NbIrSi (Pnma): calculated and measured properties

Volume: calculated: PET-OMAD-S (machine-learned potential) 14.64 Å³/atom; MACE-MPA-0 (machine-learned potential) 14.99 Å³/atom; r²SCAN+SOC 14.79 Å³/atom; r²SCAN 14.8 Å³/atom; r²SCAN+rVV10+SOC 14.69 Å³/atom; optB88-vdW 15.22 Å³/atom; PET-OMat-S (machine-learned potential) 15.07 Å³/atom; PET-MAD-S 1.6 (machine-learned potential) 14.74 Å³/atom; MS1 14.66 Å³/atom; HSE06 14.62 Å³/atom; HSE12 14.56 Å³/atom; HSE12s 14.53 Å³/atom; GGA-PBE 15.01 Å³/atom; GGA-PBEsol 14.62 Å³/atom | expt.: 14.76 Å³/atom (diffraction)